Simulation summary

r²SCAN gives La2 P2 Rh1 Ru3 Si2 (C2) an E_f of -1.11 eV/atom. GGA-PBEsol gives the (110) surface of Ir1 Pt1 Rh2 (P4/mmm) (5.7 Å thin film) a D(E) averaged from about 0.2 eV below to about 0.2 eV above E_F of 1.436 states/eV per atom. rVV10 gives I substituting for Se in TiPt2S5Se (P3m1) (1 in 4) a ΔE_sub of -0.11 eV. MGGAC gives Te6 Ti1 Zr1 (P-1) a D(E) averaged from about 0.4 eV below to about 0.4 eV above E_F of 0.252 states/eV per atom. GGA-PBEsol gives oxygen-site chlorine (5-fold site) in Cr1 Li1 O4 Rb1 (P31c) (site fraction 1/24) (remark: doubtful: the cell's symmetry or starting geometry may have kept it from a lower structure) a computed energy gap between occupied and unoccupied states of 0.000 eV. r²SCAN predicts that the (110) surface of Co4 Nb1 Ti5 (P4/mmm) (4.2 Å thin film) (remark: doubtful) has a mean nearest-neighbour (NN) spacing of 2.396 angstrom, an extent of the slab's atomic coordinates along the surface normal of 2.175 angstrom and a shortest interatomic distance of 2.330 angstrom. HSE gives the (110) surface of Lu1 Mo1 O6 Ra2 (Fm-3m) (5.9 Å thin film) a D(E) averaged from about 0.2 eV below to about 0.2 eV above E_F of 0.476 states/eV per atom. r²SCAN+rVV10 predicts that Li substituting for Bi (site 2 of 2) in GeBi4Te7 (P-3m1) (1 in 12) has a lattice parameter along the a axis of 4.326 angstrom, a c-axis length of 24.13 angstrom, a mean dopant–neighbour distance over the 6 closest atoms of 3.043 angstrom and a relative change in volume per atom of -2.698 %. HISS gives the (100) surface of Rb2CdF2Cl2 (I4/mmm) (9.1 Å film) a conduction band minimum below the vacuum level of 1.67 eV. GGA-PBEsol predicts that F2 O4 Pb2 Se1 (C2/c) has a computed lowest direct bandgap of 3.246 eV. HISS+SOC predicts that a sheet of In2PbF4 (I4/mmm) (3 layers) has a computed VBM–CBM gap of 1.37 eV. r²SCAN gives the (001) surface of Rh1 Ti2 (Cmcm) (6.5 Å thin film) a mean nearest-neighbour (NN) spacing of 2.588 angstrom, an extent of the slab's atomic coordinates along the surface normal of 4.553 angstrom and a shortest interatomic distance of 2.526 angstrom. r²SCAN+D3(BJ) gives Sb1 Se1 (Cm) a D(E) averaged from about 0.4 eV below to about 0.4 eV above E_F of 0.132 states/eV per atom. SCAN+rVV10 predicts that the (311) surface of Cr1 Rh3 (Pm-3m) (6.8 Å thin film) (remark: doubtful: it includes the strain energy of another functional's geometry) has a surface energy γ of 3.02 J/m². HSE gives the (11-20) surface of As2 Cs4 Zn1 (R-3m) (12.3 Å thin film) a mean nearest-neighbour (NN) spacing of 3.035 angstrom, an extent of the slab's atomic coordinates along the surface normal of 9.836 angstrom and a shortest interatomic distance of 2.311 angstrom. HSE12 predicts that AlP3 (R-3m) has a computed VBM–CBM gap of 0.00 eV. DFT-LDA predicts that a neutral Mn-on-Ir antisite in VMnIrNi (Pmmm) (32-atom cell, from the pure elements) (remark: doubtful) has a ΔE_f of 0.94 eV. MACE-MPA-0 (machine-learned potential) predicts that a neutral lead-on-selenium antisite (site 6 of 6) in Mg1 Pb3 Se6 Sn2 (P3m1) (pure-element reservoirs, 36-atom supercell) has a ΔE_f of 2.67 eV. SG4 predicts that the (010) surface of Cd2HgSe2Te (Cm) (8.8 Å film) has a conduction band minimum below the vacuum level of 4.20 eV. r²SCAN gives Cu4 Ge1 Pb1 S4 Se2 (Cm) an average volume per atom of 20.7 Å³ per atom. HSEsol predicts that the (110) surface of Mo1 Ti1 V2 (Fm-3m) (4.3 Å thin film) (remark: doubtful: it includes the strain energy of another functional's geometry) has a surface energy γ of 2.55 J/m². HSE gives the (111) surface of Ge3 U1 (Pm-3m) (4.8 Å thin film) a computed VBM–CBM gap of 0.00 eV. Experiment gives bulk Ge3 U1 (Pm-3m) a band gap of 0 eV (a metal, no gap). r²SCAN+SOC predicts that a neutral molybdenum-on-tantalum antisite in Mo2 Ta1 W5 (I4/mmm) (pure-element reservoirs, 32-atom supercell) has a ΔE_f of 0.37 eV. GGA-PBEsol predicts that Co3 Mn1 Ni3 Pt1 (Pmm2) has a D(E) averaged from about 0.4 eV below to about 0.4 eV above E_F of 1.355 states/eV per atom, a spin polarisation in the vicinity of the Fermi level of -24.08 % and a largest single-site spin moment (m_max) of 2.813 μ_B. HSE gives a (010) surface slab of As1 Fr1 Li2 (about 14 Å thick, orientation given in the ordered crystal's axes, with sodium in place of the outermost lithium) a conduction band minimum below the vacuum level of 1.48 eV. HSE gives Ag2 Ca1 Se4 Si1 (I222) a computed VBM–CBM gap of 1.01 eV. HSE gives yttrium-site hafnium (8-fold site) in O7 Sb1 Y3 (Cmcm) (site fraction 1/12) a computed widest band gap in the vicinity of the Fermi level of 3.276 eV, a computed energy gap between occupied and unoccupied states of 0.804 eV and a largest single-site spin moment (m_max) of 0.205 μ_B. MACE-MPA-0 (machine-learned potential) predicts that stannite Cu2HgSnS4 has an E_f of -0.30 eV/atom. MACE-MPA-0 (machine-learned potential) predicts that the (11-20) surface of Co5 Cu1 (P-6m2) (7.4 Å thin film) has a surface energy γ of 2.39 J/m². r²SCAN predicts that Cu6 Pt1 (R-3) has a lattice parameter along the a axis of 6.803 angstrom, a c-axis length of 6.335 angstrom, a ρ of 11.31 g/cm^3, a mean nearest-neighbour (NN) spacing of 2.541 angstrom and a mean bond length at the Pt site for 12-fold coordination of 2.592 angstrom. r²SCAN gives a (100) surface slab of Co2 Ni1 Ta1 (around 9 angstroms thick, outermost cobalt swapped out for iridium) a total magnetic moment per atom of 0.40 μB/atom. r²SCAN+SOC gives Nb8 Ta1 (I4/mmm) a D(E) averaged from about 0.4 eV below to about 0.4 eV above E_F of 1.358 states/eV per atom.